[HSE12s] tetragonal CaNiZnSi2 (space group I-4m2): lowest q = 0 optical phonon frequency ν_opt (minus sign if imaginary) = 114.7 cm⁻¹
[SevenNet-0 (machine-learned potential)] tetragonal MoHfFeAl (space group P4mm): stiffness matrix element C44 = 60.16 GPa, ν_VRH = 0.362, longitudinal wave velocity of the polycrystalline aggregate = 4.863 km/s, aggregate shear-wave velocity VS = 2.263 km/s, Debye temperature from elastic constants = 300.9 K
[rev-vdW-DF2] tetragonal Ag4IrCu (space group I422): volume per atom = 17 Å³ per atom
[HSE06 hybrid DFT] monoclinic In2Si2O7 (space group C2/m): a-axis length = 6.638 Å, lattice parameter b = 8.652 Å, unit cell dimension c = 4.718 Å, mass per unit volume = 5.003 g/cc, average nearest-neighbor distance ⟨dNN⟩ = 1.715 Å, angle between the a and c axes of the conventional cell = 102.9 deg [observed: a = 6.626, b = 8.604, c = 4.707 Å (single crystal, 300 K, single-crystal X-ray diffraction, on the paper's own axes), density 5112 kg/m³]
[r2SCAN meta-GGA] MgTiAuLi (space group F-43m): hole eff. mass (directional harmonic avg.) = 1.476 m₀
[HSE06 hybrid DFT] tetragonal Ag5Al (space group P4/mmm), external pressure of 6 GPa (remark: without LO-TO splitting): top zone-centre optical mode = 260 cm⁻¹
[r2SCAN meta-GGA] SiO2 (space group P21/c), +1.5% biaxial strain in the (100) plane: lowest q = 0 optical phonon frequency ν_opt (minus sign if imaginary) = 25.02 cm⁻¹, one-third of the trace of the high-frequency dielectric tensor = 2.143, directionally averaged long-wavelength refractive index = 1.464 [observed: unstrained SiO2 (amorphous): electronic permittivity 2.1; unstrained SiO2 (quartz, P3121): refractive index 1.553 (at 589.3 nm, 293 K)]
[r2SCAN meta-GGA] TeSe3O8 (space group C2): calculated energy gap = 3.2 eV
[HSE06 hybrid DFT] β-Ga2O3 (space group C2/m), (001)-plane biaxial strain: -3%: calculated smallest valence-to-conduction band gap at the same k-point = 4.458 eV [observed: unstrained Ga2O3 (β, C2/m): smallest direct gap 4.9 eV (ARPES)]
[HSE06 hybrid DFT] tetragonal TiRu2Ni (space group P4/mmm): calculated energy gap = 0.0 eV
[HSE06+D3] trigonal MgMn2O8 (space group P-3m1) (remark: doubtful: it relaxed to a cell whose proportions differ from the given one's by over 8%): calculated smallest valence-to-conduction band gap at the same k-point = 3.055 eV
[r2SCAN meta-GGA] tetragonal TaFeNiAl (space group I-4m2): net spin moment = 0.5 μB/atom